CuBiSF2 [Cmcm], (110) surface, 11.0 Å film; hybrid DFT (HSE06); valence band maximum below the vacuum level 6.45 eV
VSnO2 [R-3m], (11-20) surface, 9.1 Å film; DFT (PBEsol) (remark: doubtful: the cells may be in different spin or electronic states, so their differences needn't come from the stated change); electronic density of states near the Fermi level (within about 0.2 eV) 0.538 states/eV per atom; near-E_F spin polarization 52.51 %; largest single-site spin moment (m_max) 1.371 Bohr magnetons
HgZn4STe4 [Imm2], (100) surface, 6.4 Å film; hybrid DFT (HSE06); EA 3.47 eV
Ca3Ga3GePd2 [P-62m], (10-10) facet, film thickness 6.3 Å; DFT (r2SCAN); mean NN distance 2.725 Å; extent of the slab's atomic coordinates along the surface normal 5.013 Å; minimum interatomic distance 2.580 Å
TbCuSi [P63/mmc], neutral Tb vacancy, 24-atom cell; optPBE-vdW; electronic density of states near the Fermi level (within about 0.4 eV) 1.725 states/eV per atom; near-E_F spin polarization -71.54 %; M_tot per cell 42.25 Bohr magnetons; largest single-site spin moment (m_max) 5.780 Bohr magnetons
BiSb4Sn5 [I4/mmm]; DFT (r2SCAN); electronic density of states near the Fermi level (within about 0.2 eV) 0.523 states/eV per atom
YNiIn [P-62m], (10-10) surface, 12.7 Å film; WC; work function φ 2.85 eV
TiZnZr4 [Cmmm], (100) facet, film thickness 10.8 Å; DFT (PBEsol); electronic density of states near the Fermi level (within about 0.2 eV) 1.496 states/eV per atom
Al5As4InP2 [P3m1], neutral P vacancy (site 2 of 2), supercell of 48 atoms; DFT (r2SCAN) (remark: doubtful: the moment doesn't fit the electron count, so bands are partly filled on this k-mesh); M_tot per cell 0.778 Bohr magnetons; largest single-site spin moment (m_max) 0.052 Bohr magnetons
O4SnZn2 [Cmmm], (110) facet, film thickness 14.4 Å; DFT (r2SCAN); surface energy σ 0.56 J m⁻²
MoTi5 [P-1], (001) facet, film thickness 19.8 Å; r²SCAN+SOC; surface energy σ 1.97 J m⁻²
NbO4Ru [I41md]; DFT (r2SCAN); atomic volume 11.2 A^3/atom
Cu4C4N4SeS3 [R3m]; PET-OMat-S (machine-learned potential); Debye temperature Θ_D from the average sound velocity 307.7 K
La5SnTe4 [I4/m], (110) facet, film thickness 14.4 Å; MACE-MPA-0 (machine-learned potential); surface energy σ 0.56 J m⁻²
Ga4La2Pd3Sn [P-4m2], neutral H in an interstitial position, supercell of 30 atoms; hybrid DFT (HSE06); electronic density of states near the Fermi level (within about 0.4 eV) 0.401 states/eV per atom
rutile (O2Ti), (110) facet, film thickness 9.8 Å; hybrid DFT (HSE06); valence band maximum below the vacuum level 8.34 eV; vs lab value: ionisation energy = 8 eV ((110) face)
Al2Au4CaSc [R-3m]; r²SCAN+D3(BJ); electronic density of states near the Fermi level (within about 0.4 eV) 0.370 states/eV per atom
Se8VW3 [Pmm2], neutral W vacancy (site 1 of 3), supercell of 24 atoms; HSE06+D3(BJ); electronic density of states near the Fermi level (within about 0.4 eV) 0.168 states/eV per atom
rocksalt BaPo, (110) facet, film thickness 5.0 Å; DFT (PBEsol); EA 2.22 eV
Co3Fe3Ga2 [Pmmm], neutral Ga antisite on the Fe site (next to 6 Co and 2 Fe), supercell of 32 atoms; N12; electronic density of states near the Fermi level (within about 0.4 eV) 0.827 states/eV per atom; near-E_F spin polarization -25.92 %; M_tot per cell 34.58 Bohr magnetons; largest single-site spin moment (m_max) 2.601 Bohr magnetons
CuInSn, thin film exposing the (101) face, ~11 Å thick ({111} of the parent cubic lattice), outermost In replaced by Bi; hybrid DFT (HSE06); theoretical energy gap 0.00 eV
CuO8W2Y [P2/c], Cu-site Pb, 1 out of 4; hybrid DFT (HSE06); theoretical maximum bandgap in the neighbourhood of the Fermi energy 1.632 eV; theoretical gap between the highest occupied and lowest unoccupied levels 0.000 eV; M_tot per cell 1 Bohr magnetons; largest single-site spin moment (m_max) 0.173 Bohr magnetons
Cd6SSe4Te [Cm], neutral Cd vacancy (site 2 of 6), supercell size: 36 atoms, reference: pure elements; DFT (PBEsol); formation energy 2.95 eV
BiInSb6Te12 [P1], Sb-site Sn (site 4 of 6), 1 out of 12; HSE06+D3(BJ); theoretical gap between the highest occupied and lowest unoccupied levels 0.000 eV
AlB2InN4 [Pmm2], neutral B vacancy, supercell of 32 atoms; PBE0-1/3 (remark: doubtful: the moment doesn't fit the electron count, so bands are partly filled on this k-mesh); theoretical maximum bandgap in the neighbourhood of the Fermi energy 1.947 eV; theoretical gap between the highest occupied and lowest unoccupied levels 0.000 eV; M_tot per cell 2.25 Bohr magnetons; largest single-site spin moment (m_max) 0.562 Bohr magnetons
CoNiCu6 [R3m]; DFT (PBEsol); atomic volume 11.1 A^3/atom
GeSiSn [P-3m1], neutral Si antisite on the Sn site, supercell of 24 atoms; DFT (r2SCAN); electronic density of states near the Fermi level (within about 0.4 eV) 0.162 states/eV per atom
LaY2ScO6 [Cm]; BEEF-vdW (remark: doubtful: it includes the strain energy of another functional's geometry); ΔH_f -3.52 eV atom⁻¹
AgCeSi2 [Cmcm]; PET-OMat-S (machine-learned potential); ΔH_f -0.51 eV atom⁻¹
1T-PtS2; r²SCAN+rVV10; lattice parameter a 3.555 Å; lattice constant c 5.121 Å; vs lab value: a = 3.544, c = 5.029 Å (CdI2 type)
CaLa2Zn3 [P4/mmm]; DFT (PBEsol); C33 71.17 GPa; C44 33.25 GPa; ν (Hill average) 0.259; aggregate compressional wave velocity V_P 3.735 km/s; shear sound speed (polycrystalline) 2.130 km/s; Debye temperature Θ_D from the average sound velocity 241.9 K
Mg2Te3Zn [Cc], (010) facet, film thickness 20.1 Å; PET-MAD-S 1.6 (machine-learned potential); surface energy σ 0.36 J m⁻²